Computed values

* rhombohedral Na3PO4 (tribasic sodium phosphate) (R3c): r2SCAN D_calc 2.71 g/cc, cohesive energy per atom 4.59 eV per atom [experiment: Na3PO4 (P-421c): cohesive energy 3550.7 kJ/mol (enthalpy of atomisation at 298 K)]
* WMo7N12 (P1), (11-2-1) surface: r2SCAN specific surface energy 2.7 J/m2
* LuOAt (P4/nmm): r²SCAN with spin-orbit coupling Eg (r2SCAN+SOC) 2.25 eV
* NbO2I (P21/m): HSE06 calculated direct gap Eg^dir 1.97 eV
* hexagonal AcNi2 (P6/mmm), (10-11) face, no spin: PBE electron work function 3.1 eV
* triclinic YSbF8 (P-1): r²SCAN+rVV10 magnetic moment 0.0 μB per atom
* A15 Mo3Al (Pm-3n): PBE ΔEf -0.2 eV per atom
* orthorhombic CsNaPd4Si4 (Amm2): a learned potential, on a structure that the potential relaxed and DFT didn't V_MLIP (MLIP-relaxed geometry, not DFT-relaxed) 20.80 Å^3/atom, formation energy from a machine-learning potential on its own relaxed structure without DFT relaxation -0.433 eV per atom, MLP-predicted formation energy with respect to competing phases for a structure relaxed by the MLP only, without DFT 70 meV/atom
* orthorhombic Er2Pt (Pnma), (0 0 1) face: r2SCAN specific surface energy 1.1 J/m2
* Si: silicon with 1 Ga added and 3 Si removed, structure aab6ab: our DFT code (PBEsol) ΔE vs. initial structure 0.22 eV
* crystal of GaAs with beryllium doping of 10^19.5 per cm³, thermally annealed at 575 °C following 575 °C growth at anion share 0.65 under hydrogen at 10^−0.5 bar: VASP (PBEsol) log10 of the p-type carrier density in 1/cm³ 19.50, acceptor ionization energy EA 0.0202 eV, compensating charge density (log10 of the value in cm⁻³) 12.82, base-10 logarithm of the equilibrium solubility in cm⁻³ 20.62, supersaturation in energy terms -0.497 eV
* rhombohedral CoAlO3 (R3c), no spin: r2SCAN calculated direct gap Eg^dir 1.69 eV
* tBu2Si(Me)OMe (350 °C): B3LYP-D3(BJ) energies with OrbMol vibrations in transition-state theory and a hole-coating simulation log₁₀ of the coated fraction of the slower-reacting surface -4.68
* +1%-strained Al28Ga20N48 containing Ge as an impurity: VASP (PBEsol, Makov-Payne) (+/−) CTL depth -0.465 eV, U_eff 1.02 eV, photoionisation energy 1.13 eV
* tetragonal Pt5PbP (P4/mmm), (1 1 2) face: r2SCAN specific surface energy 1.0 J/m2
* YIn (B2) with In richness of 0.2: our DFT code (PBE, five facets) A_{100}/A_total 5.78 %, Φ_avg 3.64 eV, average surface stress 0.950 N/m
* AlRh5V6O24 (C2/m): LDA calculated band gap 0.5 eV
* cubic LiCaH3 (Pm-3m): r2SCAN V/N 9 Å^3/atom
* trigonal CaZn2As2 (P-3m1): r2SCAN ΔEf -0.8 eV per atom
* monoclinic Na4Ru(NO2)6·H2O (C2/c): r2SCAN ΔEf -0.9 eV per atom
* tetragonal ErAu2 (I4/mmm): r2SCAN V/N 20 Å^3/atom [experiment: volume 19.94 Å³/atom (diffraction)]
* rhombohedral La2ON (R-3m), (10-14) face: r2SCAN specific surface energy 0.8 J/m2
* trigonal Hf2PON (P3m1): r2SCAN D_calc 9.88 g/cc, signed distance to the hull of all other phases (positive above) 38 meV/atom, cohesive energy per atom 6.96 eV per atom
* cubic Au (gold) (Im-3m), no spin: r2SCAN V/N 18 Å^3/atom [experiment: Au (Fm-3m): volume 16.88 Å³/atom (293 K, diffraction)]
* rhombohedral CdSnCl6 (R-3): r²SCAN+rVV10 V/N 24 Å^3/atom
* CaPtAl2 (Cmcm), (010) surface: PBE specific surface energy 0.8 J/m2
* RaPtCu (P63/mmc): r²SCAN+rVV10 magnetic moment 0.0 μB per atom
* monoclinic BaP3 (C2/m): DD-r²SCANH with spin-orbit coupling energy by which the lowest direct gap exceeds the band gap with the DD-r2SCANH functional 0.11 eV
* monoclinic TlBi(AsO4)2 (C2): HSE06 calculated direct gap Eg^dir 3.68 eV
* orthorhombic thallium(I) iodide, point defect Te_I: r²SCAN+rVV10, against HSE06's band edges acceptor transition level of the dopant relative to the valence-band maximum 0.77 eV, distance of the deepest charge transition level from the closer band edge 0.77 eV
* tetragonal Cs2YbI2Cl2 (I4/mmm): r²SCAN+rVV10 D_calc 4.58 g/cc, signed distance to the hull of all other phases (positive above) -21 meV/atom, cohesive energy per atom 3.54 eV per atom
* perovskite potassium trifluorozincate: r²SCAN+rVV10 magnetic moment 0.0 μB per atom